DFT results

| Crystal | Space group | Case | Method | Remark | Theoretical Eg [eV] | measured |
|---|---|---|---|---|---|---|
| fcc Ir | Fm-3m, cubic | - | HSE03 | - | 0.00 | band gap 0 eV (a metal, no gap) |
| TiW3 | R-3m, rhombohedral | - | r2SCAN | - | 0.00 | - |
| LaAu2ZnAl2 | P-3m1 | (11-20) surface, 6.6 Å film | PBEsol | - | 0.00 | - |
| CsPb2F5 | I4/mmm | (100) surface, 9.4 Å film | HSE06 | doubtful: the cells may differ in a second way, such as a distortion that only some of them made, so their differences needn't come from the stated change | 5.49 | - |
| Nb4NiP | P4/mcc | - | PBEsol+DMFT | - | 0.00 | - |
| InGa2Sb3 | C2221 | - | r²SCAN-L | - | 0.00 | - |
| TaTi2SiC4 | P3m1 | (11-20) surface, 6.5 Å film | HSE06 | - | 0.00 | - |
| Rb2In3 | I4/mmm, tetragonal | - | PBEsol+D3(BJ) | - | 0.00 | - |